DFT results

formula & space group & case & method & remark & result & expt. \\
\hline
tetragonal YAgTe$_{2}$ & P-42$_{1}$m & - & r²SCAN & - & ΔE$_{f}$ -1.11 eV/atom & - \\
tetragonal ordered Hf$_{0.75}$Zr$_{0.25}$O$_{2}$ & P-4m2 & at p = 6 GPa & LAK & - & theoretical energy gap 5.12 eV & - \\
Mg4GeSiO8 & P3m1 & +1.6% uniaxial strain along [0001] & rigid-ion Morse (force field) & - & strain energy 2.414 meV atom⁻¹; σ$_{uniaxial}$ (tensile > 0) 4.395 GPa & - \\
orthorhombic Ta$_{2}$Mo & Fmmm & at the lattice parameters of W$_{2}$Mo & r²SCAN & - & density of states N(E) averaged over approximately E$_{F}$ ± 0.2 eV 0.797 states/eV per atom; average Fermi velocity 6.327 10⁵ m/s & - \\
trigonal Ag$_{2}$InSn & P3m1 & ε$_{biax}$ = +1.6% in the (0001) plane & GGA-PBEsol & doubtful & density of states N(E) averaged over approximately E$_{F}$ ± 0.2 eV 0.372 states/eV per atom; strain energy 3.510 meV atom⁻¹ & - \\
ScPO4 & I-4 & on the lattice of AlPO4 & r²SCAN & - & theoretical energy gap 5.96 eV & unstrained ScPO4 (I41/amd): optical gap = 7.0 eV (single crystal, excitonic) \\
rhombohedral AlCu & R-3m & -1.2% uniaxial deformation along [0001] & rVV10 & doubtful & σ$_{uniaxial}$ (tensile > 0) -2.304 GPa & - \\
YScTa2O8 & C2 & - & GGA-PBE & - & ΔE$_{f}$ -3.20 eV/atom & - \\
h-boron nitride & - & - & LDA & - & bulk modulus K 139 GPa & bulk modulus = 36.5 GPa (hexagonal) \\
rhombohedral AsGaSe$_{2}$Te & R3m & - & r2SCAN+D3(BJ) & doubtful: so small a gap may close between the k-points & theoretical energy gap 0.02 eV & - \\
half-Heusler MgAuSn & F-43m & - & GGA-PBE & - & volume per atom 23.0 Å3/atom & volume = 21.95 Å³/atom (diffraction) \\
rhombohedral titanium sesquioxide & R3m & - & GGA-PBEsol & - & density of states N(E) averaged over approximately E$_{F}$ ± 0.2 eV 0.614 states/eV per atom; spin polarization P close to the Fermi level 15.17 %; largest atomic spin magnetic moment 0.448 Bohr magnetons & - \\
orthorhombic PtNiGe$_{2}$ & Pmn2$_{1}$ & - & GGA-PBEsol & - & volume per atom 14.8 Å3/atom & - \\
tetragonal ordered Zr$_{0.5}$Ti$_{0.5}$O$_{2}$ & I-4m2 & +1.5% uniaxial deformation along [001] & GW (G₀W₀@PBEsol) & - & theoretical minimum vertical band gap 4.157 eV & unstrained Zr0.5Ti0.5O2 (alloy, Pbcn): band gap = 3.65 eV (diffuse reflectance at room temperature) \\
tetragonal ordered Ge$_{0.5}$Si$_{2.5}$N$_{4}$ & I-4 & ε$_{biax}$ = +3% in the (110) plane & GFN1-xTB (tight binding) & - & effective mass of electrons 0.81 mₑ & - \\
monoclinic H$_{2}$CdGeO$_{4}$ & Pm & - & GGA-PBEsol & - & ΔE$_{f}$ -1.34 eV/atom & - \\
InGaBN3 & Cm & - & HSE06@PBE & - & theoretical energy gap 2.28 eV & - \\
tetragonal ordered MgTe$_{0.5}$S$_{0.5}$ & P-4m2 & - & GGA-PBEsol & - & lowest optical-branch frequency at the BZ center (negative for an imaginary mode) 83.89 cm⁻¹ & - \\
FeCo6 & R-3m & +1.5% biaxial strain in the (0001) plane & PET-OMat-S (machine-learned potential) & - & strain energy 5.776 meV atom⁻¹; mean in-plane stress σ$_{∥}$ (positive = tensile) 5.422 GPa & - \\
rhombohedral InAlAsBi & R3m & - & LDA & doubtful & elastic stiffness coefficient c$_{44}$ 23.25 GPa; isotropic Poisson ratio (VRH) 0.293; isotropic aggregate V$_{P}$ 3.764 km/s; polycrystalline transverse sound velocity 2.037 km/s; Debye temperature from elastic constants 220.1 K & - \\
monoclinic HfTi$_{2}$VO$_{8}$ & P2 & ε$_{biax}$ = +0.8% in the (010) plane & MACE-MPA-0 (machine-learned potential) & - & volume per atom 11.1 Å3/atom & - \\
tetragonal Mg$_{2}$PdZn & P4/mmm & -0.5% uniaxial deformation along [001] & LDA & doubtful & average Fermi velocity 9.867 10⁵ m/s & - \\
rhombohedral perovskite potassium niobium oxide & - & - & GW (G₀W₀@PBE) & - & theoretical energy gap 3.85 eV & - \\
α-NaFeO2-type LISe & - & - & GGA-PBEsol & doubtful: it includes the strain energy of another functional's geometry & total-energy difference E − E_Pna21 -0.340 meV atom⁻¹ & - \\